Simulation summary

Measurements on HfB2O5 (P21/c) find a bulk modulus of 223 GPa (single crystal, synchrotron single-crystal X-ray diffraction in a diamond anvil cell). Within SCAN, β-HfB2O5 is found to have a bulk modulus of 251 GPa.
Experimentally, GaAs (F-43m) has a bulk modulus of 78.9 GPa (zincblende, low-temperature limit). zinc-blende GaAs [F-43m] was studied in optB86b-vdW, where its bulk modulus equals 64 GPa.
Within HSEsol, NbRh3 [Pm-3m] is found to have a bulk modulus of 309 GPa.
Experimentally, Rh (Fm-3m) has a bulk modulus of 270 GPa. Within HSE06+D3, Rh [Fm-3m] is found to have a bulk modulus of 329 GPa.
As measured, SnTe (Fm-3m) has a bulk modulus of 45.7 GPa (cubic, single crystal, 80 K, from single-crystal elastic constants). cubic SnTe (after r2SCAN+rVV10 structural relaxation) was studied in RPA, where its bulk modulus equals 48 GPa.
Experimentally, CsBr (Pm-3m) has a bulk modulus of 15.7 GPa (B2 (CsCl-type)). CsCl-type CsBr [Pm-3m] was studied in AM05, where its bulk modulus equals 12 GPa.
Experimentally, BeAlSiO4(OH) (P21/c) has a bulk modulus of 159 GPa (euclase, single crystal, isothermal, pressure derivative assumed 4, static compression). BeAlSiO4(OH) [P21/c] was studied in vdW-DF-cx, where its bulk modulus equals 145 GPa.
When Bi12SiO20 (I23) is measured, the bulk modulus is 63 GPa (powder, synchrotron X-ray diffraction under pressure). sillenite-type Bi12SiO20 was studied in SCAN, where its bulk modulus equals 69 GPa.
orthorhombic Rb2CuCl4 [Cmce] was studied in DFT (PBE), where its bulk modulus equals 13 GPa.
In experiments on RbBH4 (Fm-3m), the bulk modulus is 14.5 GPa. cubic RbBH4 [F-43m] was studied in BEEF-vdW, where its bulk modulus equals 12 GPa.
Experiment gives Eu (bcc, Im-3m) a bulk modulus of 8.3 GPa (300 K). Within r2SCAN+D4, Eu [Im-3m] is found to have a bulk modulus of 16 GPa.
As measured, Li2O (Fm-3m) has a bulk modulus of 89 GPa (room temperature or extrapolated to static limit). cubic Li2O [Fm-3m] was studied in revPBE+D3, where its bulk modulus equals 93 GPa.
Experiment gives YNi2B2C (I4/mmm) a bulk modulus of 180 GPa (body-centred tetragonal borocarbide, single crystal, resonant ultrasound spectroscopy). Within r2SCAN meta-GGA, tetragonal YNi2B2C [I4/mmm] is found to have a bulk modulus of 194 GPa.
orthorhombic CuSe3Br [Pmna] was studied in AM05, Reuss's bound, as under hydrostatic pressure, where its bulk modulus equals 12 GPa.
As measured, Mg2Pb (Fm-3m) has a bulk modulus of 38.6 GPa. Within SCAN, antifluorite Mg2Pb is found to have a bulk modulus of 42 GPa.
Within BLYP, hexagonal SrIn2As2 [P63/mmc] is found to have a bulk modulus of 36 GPa.
A15 Mo3Si was studied in revTPSS, where its bulk modulus equals 270 GPa.
Measurements on RhAs3 (Im-3) find a bulk modulus of 130 GPa (skutterudite). skutterudite RhAs3 was studied in rVV10, where its bulk modulus equals 107 GPa.
As measured, CoSi (P213) has a bulk modulus of 207 GPa. B20 CoSi [P213] was studied in rVV10, where its bulk modulus equals 214 GPa.
In the lab, CeO2 (Fm-3m) shows a bulk modulus of 230 GPa (fluorite). Within BLYP, ceria (CeO2) is found to have a bulk modulus of 161 GPa.
Within PBE0, Reuss's bound, as under hydrostatic pressure, alpha-BeH2 is found to have a bulk modulus of 24 GPa.
In experiments on ZnS (F-43m), the bulk modulus is 77.6 GPa (zincblende). Within PBEsol, Reuss's bound at 300 K, on the crystal relaxed again in that, sphalerite (ZnS) is found to have a bulk modulus of 76 GPa.
L12 Zr3Al was studied in rev-vdW-DF2, where its bulk modulus equals 104 GPa.
When SrTe (Fm-3m) is measured, the bulk modulus is 40 GPa. Within DFT (PBEsol), rock-salt SrTe [Fm-3m] is found to have a bulk modulus of 36 GPa.
Experimentally, La2Zr2O7 (Fd-3m) has a bulk modulus of 171 GPa (pyrochlore, 298 K, value for fully dense material, ultrasonic pulse-echo). La2Zr2O7 pyrochlore was studied in BLYP, where its bulk modulus equals 149 GPa.
Experimentally, NbC (Fm-3m) has a bulk modulus of 281 GPa (powder, synchrotron X-ray diffraction in a diamond anvil cell to 38 GPa). B1 NbC was studied in PBE0, where its bulk modulus equals 334 GPa.
Measurements on V2GeC (P63/mmc) find a bulk modulus of 165 GPa (MAX phase). V2GeC [P63/mmc] was studied in vdW-DF-cx, where its bulk modulus equals 195 GPa.
In experiments on Sc2O3 (Ia-3), the bulk modulus is 154 GPa. cubic Sc2O3 [Ia-3] was studied in B3LYP, where its bulk modulus equals 176 GPa.
In the lab, AlTi4N3 (P63/mmc) shows a bulk modulus of 216 GPa (MAX phase). Within PET-MAD, Reuss's bound at 300 K, on a structure that the potential relaxed and DFT didn't, hexagonal AlTi4N3 [P63/mmc] is found to have a bulk modulus of 183 GPa.
Experimentally, PbSe (Fm-3m) has a bulk modulus of 48.5 GPa. rock-salt PbSe [Fm-3m] was studied in OFR2, where its bulk modulus equals 55 GPa.
As measured, Be3Mn4Si3O12S (P-43n) has a bulk modulus of 111 GPa (helvite, single crystal, single-crystal compression). Within PBE+U, helvite (Be3Mn4Si3O12S) is found to have a bulk modulus of 110 GPa.
In the lab, SnS2 (P-3m1) shows a bulk modulus of 29 GPa (berndtite, single crystal, linear P-V fit to 5 GPa, static compression). 2H-SnS2 [P-3m1] was studied in LDA, Reuss's bound, as under hydrostatic pressure, where its bulk modulus equals 28 GPa.